DFT results

- MgZnO2 (space group R-3m), (10-10) surface, 3.5 Å film: HSE06@PBE VBM depth below vacuum 6.78 eV
- antifluorite Li2Se: DFT (r2SCAN) formation energy from the elements -1.43 eV atom⁻¹ [expt.: formation enthalpy -425.8 kJ/mol (electrochemistry and calorimetry)]
- Pt-Cu compound PtCu4 (space group Immm, #71), (001) face, 13.0 Å film: DFT (r2SCAN) density of states N(E) averaged over approximately EF ± 0.2 eV 0.380 states/eV per atom
- hcp Hf (space group P63/mmc), (10-10) surface, 13.7 Å film: DFT (r2SCAN) (remark: doubtful: it includes the strain energy of another functional's geometry) specific surface energy 2.10 J/m2
- Zr-Au compound Zr2Au (space group I4/mmm, #139), (100) face, 5.0 Å film: DFT (PBE) average nearest-neighbor distance ⟨dNN⟩ 2.899 Å, film thickness t from the outermost nuclear positions 3.331 Å, minimum interatomic distance 2.882 Å
- ordered Sn0.5Ge2.5N4 (space group R-3m, #166), C at the N position (next to 4 Ge), 1 in 16: PBE+D3 (remark: doubtful) net spin magnetization integrated over the cell 0.375 μ_B, largest local spin magnetic moment μ_spin 0.213 μ_B
- gallium phosphide GaP: DFT (PBE) bulk modulus K 79 GPa [expt.: bulk modulus 88.3 GPa]
- ZrO2, (001) film, about 8 Å thick: hybrid DFT (HSE06) computed bandgap energy 5.52 eV
- nickel sulfide NiS (space group R-3m, #166), Bi at the Ni position, 1 in 14: DFT (PBE) (remark: doubtful) density of states N(E) averaged over approximately EF ± 0.4 eV 0.674 states/eV per atom
- YNbO4 (space group P2/c), (001) surface, 13.1 Å film: PW91 E_vac − E_CBM 3.92 eV
- wurtzite InSb (space group P6_3mc, #186), (11-20) face, 6.9 Å film: PET-OMat-S+D3(BJ) (machine-learned potential) specific surface energy 0.50 J/m2
- titanium silicide TiSi (space group Cmmm, #65): DFT (r2SCAN) density of states N(E) averaged over approximately EF ± 0.4 eV 0.545 states/eV per atom
- ordered Ge0.5Si0.5O2 (space group P2_1, #4): PBE+D3(BJ) (remark: doubtful: it includes the strain energy of another functional's geometry) formation energy from the elements -2.18 eV atom⁻¹
- Na2Cd3S4 (space group P-43m): HSE06@PBE computed bandgap energy 2.33 eV
- skippenite (Bi2Se2Te) (space group R-3m, #166), nanosheet, 2 layers: r²SCAN+D3(BJ) cleavage energy 0.32 J/m2
- Cu6BrCl5 (space group P31m, #157): PET-OMAD-S (machine-learned potential) V/N 19.0 Å^3/atom
- orthorhombic RuB2: AM05 density of states N(E) averaged over approximately EF ± 0.4 eV 0.258 states/eV per atom
- TiMoS3Te (space group P3m1, #156), neutral antisite Te on the Mo sublattice, 24-atom cell, from the pure elements: PBE+D3(BJ) formation enthalpy 4.23 eV
- Si5P6O25 (space group R-3): RPBE computed max. energy gap near EF 5.509 eV, computed E_gap (HOMO-LUMO) 5.509 eV
- BaSrTi2O6 (space group P4mm), Zr substituting for Ti (6-fold site), 1 in 6: DFT (PBE) (remark: doubtful) substitution energy -0.84 eV
- copper gallium iodide CuGaI4 (space group C2/m, #12): DFT (LDA) lowest zone-center optical phonon frequency (negative if imaginary) 32.30 cm-1
- Ir-Pd compound Ir2Pd (space group I4/mmm, #139): DFT (PBEsol) computed bandgap energy 0.00 eV
- barium calcium lead oxide Ba2CaPbO (space group P4/mmm, #123): MS2 (remark: doubtful: it includes the strain energy of another functional's geometry) formation energy from the elements -1.41 eV atom⁻¹
- InGaPSb (space group P3m1, #156), (11-20) face, 8.4 Å film: hybrid DFT (HSE06) computed bandgap energy 1.72 eV
- SnHfTi2O8 (space group P3m1): DFT (PBEsol) (remark: doubtful) formation energy from the elements -2.68 eV atom⁻¹
- ordered Hf0.5Zr0.5Cl4 (space group P2, #3): PBE+D3(BJ) V/N 27.4 Å^3/atom
- AgAl (space group I41/amd), (001) surface, 10.5 Å film: DFT (PBE) (remark: doubtful) density of states N(E) averaged over approximately EF ± 0.2 eV 0.391 states/eV per atom
- ordered Li3Sb0.5As0.5 (space group R-3m, #166), neutral Li vacancy defect (next to 1 As, 4 Li and 3 Sb), 32-atom cell, from the pure elements: DFT (PBEsol) formation enthalpy 0.94 eV
- GeSb2SeTe3, neutral antisite Ge on the Se sublattice in a sheet, 28-atom cell: DFT (LDA) computed E_gap (HOMO-LUMO) 0.000 eV
- lithium aluminum gallium oxide Li3AlGa2O6 (space group C2/m, #12), (100) face, 8.4 Å film: MACE-MPA-0 (machine-learned potential) specific surface energy 1.73 J/m2
- B2NP (space group R3m, #160): DFT (PBEsol) a-axis length 2.893 Å, cell length c 14.42 Å, calculated density 3.175 g/cm3, average nearest-neighbor distance ⟨dNN⟩ 1.684 Å, minimum interatomic distance 1.574 Å
- Ta2CS (space group R-3m), (11-20) surface, 4.9 Å film: DFT (PBEsol) density of states N(E) averaged over approximately EF ± 0.2 eV 0.528 states/eV per atom